{"formula": "CsTiOSe", "sg": "No. 25", "xc": "DFT (PBEsol)", "atomic volume [Å3/atom]": 26.2}
{"formula": "IrNiGe₂", "sg": "No. 31", "xc": "DFT (PBEsol)", "atomic volume [Å3/atom]": 14.4}
{"formula": "lithium phosphide", "sg": "No. 191", "xc": "DFT (PBE)", "atomic volume [Å3/atom]": 19.7, "measured": "Li3P (P63/mmc): volume = 14.63 Å³/atom (167 K, diffraction)"}
{"formula": "Ti₃TaCo₈", "sg": "No. 160", "xc": "DFT (PBEsol)", "atomic volume [Å3/atom]": 11.8}